Calculated properties

r²SCAN run on Y2Ni2Al (space group Immm) finished: calculated band gap = 0.00 eV
r²SCAN run on Ag2MgSiSe4 (space group Pc) finished: formation energy = -0.63 eV/atom
r2SCAN+U run on GaCrTeO6 (space group P42nm) (remark: without scattering by spins) finished: lattice thermal conductivity along a at 300 K by the Boltzmann equation in r2SCAN+U = 25.79 W/(m K), lattice thermal conductivity along b at 300 K by the Boltzmann equation in r2SCAN+U = 25.79 W/(m K), lattice thermal conductivity along c at 300 K by the Boltzmann equation in r2SCAN+U = 29.22 W/(m K), lattice thermal conductivity in its best direction at 300 K by the Boltzmann equation in r2SCAN+U = 29.22 W/(m K), mean lattice thermal conductivity with one isotope of each element at 300 K by the Boltzmann equation in r2SCAN+U = 27.67 W/(m K)
GGA-PBEsol run on full-Heusler Ni2HfSn (space group Fm-3m) finished: formation energy = -0.53 eV/atom
r2SCAN+rVV10 run on BeSnSb2 (space group I-42d) finished: lattice thermal conductivity in its best direction at 300 K by the Boltzmann equation in r2SCAN = 20.97 W/(m K)
phonons alone in r2SCAN, at 300 K run on ScTi4N5 (space group C2/m) finished: mean free path of electrons at 300 K in r2SCAN = 4.0 nm
r²SCAN run on Tl2SeCl6 (space group Fm-3m), (111)-oriented surface finished: surface energy = 0.07 J/m2
r2SCAN+U run on Cu6FeO8 (space group Fm-3m) (remark: the magnetic order is undecided) finished: largest atomic moment = 4.08 μB, magnetisation = 0.25 T, size of the spin polarisation at Fermi level = 68 %, lead of parallel spins over the best other order = -37 meV per magnetic atom
r²SCAN run on CrSb2S4Br (space group C2/m), (001)-oriented surface finished: ionization energy = 6.41 eV
r2SCAN+rVV10 run on CaAs2P (space group P-1), temperature: 300 finished: share of the heat-carrying phonons' scattering that is by four-phonon collisions at 300 K by the Boltzmann equation in r2SCAN = 6.4 %, free path beyond which half of the heat is carried at 300 K by the Boltzmann equation in r2SCAN = 25.9 nm
HSE run on BiSb3Te6 (space group Pm) finished: calculated least direct gap = 0.55 eV; vs experiment: BiSb3Te6 (alloy, R-3m): band gap = 0.17 eV (FTIR absorption edge)
r²SCAN run on ZrO2 (zirconia) (space group Pca21) finished: density = 5.99 g/cm³, energy above competing phases = 17 meV/atom, cohesive energy = 7.52 eV/atom; vs experiment: ZrO2 (monoclinic baddeleyite, P21/c): density = 5850 kg/m³ (298 K); ZrO2 (phase not stated): cohesive energy = 7.573 eV per atom (heats of formation)
r²SCAN run on 10H-ZnS (space group P63mc), (21-30) surface finished: surface energy = 0.63 J/m2
r2SCAN+U run on Ba4CaCu2V4F28 (space group C2) (remark: without LO-TO splitting) finished: highest zone-center phonon frequency = 679 cm-1
r2SCAN with independent particles and HSE06's gap, at long wavelengths run on CaCu2SiTe3S (space group Cm) finished: long-wave birefringence by independent particles = 0.074, long-wave refractive index by independent particles = 2.80
r2SCAN, harmonic run on pyrochlore-type lanthanum zirconate finished: lowest optical phonon at Γ (negative if imaginary) by r2SCAN = 54 cm⁻¹, highest phonon at Γ without the LO shift by r2SCAN = 737 cm⁻¹, lowest phonon among the waves that double the cell (negative if imaginary) by r2SCAN = 55 cm⁻¹, most imaginary phonon (negative, or 0 if there is none) by r2SCAN = 0 cm⁻¹, top of the phonon spectrum by r2SCAN = 747 cm⁻¹, mean phonon frequency by r2SCAN = 309.9 cm⁻¹
r²SCAN run on Cs3AuSi4 (space group Pmmn) finished: calculated band gap = 1.02 eV
r2SCAN with independent particles and HSE06's gap run on Ca3Ga2Ge3O12 (space group Ia-3d) finished: Abbe number = 50.5
r2SCAN+U run on Mn3O4 (manganese(II,III) oxide) (space group I41/amd) finished: free path beyond which half of the heat is carried at 300 K by the Boltzmann equation in r2SCAN+U = 59.2 nm, share of the heat-carrying phonons' scattering that is by four-phonon collisions at 300 K by the Boltzmann equation in r2SCAN+U = 5.0 %
r²SCAN run on CoAl6Ge2 (space group P-62m), (21-30)-oriented surface, spin polarisation off finished: surface energy = 0.96 J/m2
HSE run on Cu3SnP7 (space group P21/m) finished: lattice thermal conductivity in its best direction at 300 K by the Boltzmann equation in HSE06 = 3.99 W/(m K)
r²SCAN run on Au3In (space group Pmmn) finished: bulk modulus = 127 GPa
r²SCAN run on CsCrO3F (cesium fluorochromate) (space group Cc) finished: volume = 19.6 Å³/atom
Kwant, on bands from HSE06 with spin-orbit coupling run on RbZn4P3 (space group R-3m), donors: 5, acceptors: 5, bias: 0.3 finished: tunnelling current at a reverse bias of 0.3 V = 1.52 log₁₀ of A/cm²
r2SCAN+rVV10 run on ordered CdTe0.75Se0.25 (space group Pmm2), (122)-oriented surface finished: surface energy = 0.39 J/m2
r²SCAN run on Ca3Si3O8(OH)2 (space group P-1) finished: density = 2.90 g/cm³, energy above competing phases = 0 meV/atom, cohesive energy = 5.87 eV/atom; vs experiment: density = 2.89 g/cm³ (rosenhahnite)
r²SCAN run on K3Ca2Cl7 (space group Cmc21) finished: density = 2.04 g/cm³, cohesive energy = 3.82 eV/atom
HSE run on AuCrSe2 (space group R-3m) finished: free path beyond which half of the heat is carried at 300 K by the Boltzmann equation in HSE06 = 86.9 nm, share of the heat-carrying phonons' scattering that is by four-phonon collisions at 300 K by the Boltzmann equation in HSE06 = 15.2 %
r²SCAN run on Eu2SiS4 (europium thiosilicate) (space group P21/m) finished: formation energy = -1.77 eV/atom
r2SCAN+U run on TiNbO4 (space group I41md) finished: net magnetic moment = 0.00 μB/atom
r²SCAN run on Fe6Si2B (space group P-62m), (10-10)-oriented surface finished: surface energy = 2.26 J/m2
PBE0 run on ferroelectric LiTaO3 (space group R3c) finished: calculated least direct gap = 6.21 eV, calculated band gap with spin-orbit coupling = 6.07 eV, density = 7.46 g/cm³, energy above competing phases = -38 meV/atom; vs experiment: smallest direct gap = 4.9 eV (298 K), band gap = 4.71 eV (UV absorption edge), density = 7.35 g/cm³ (powder, 293 K)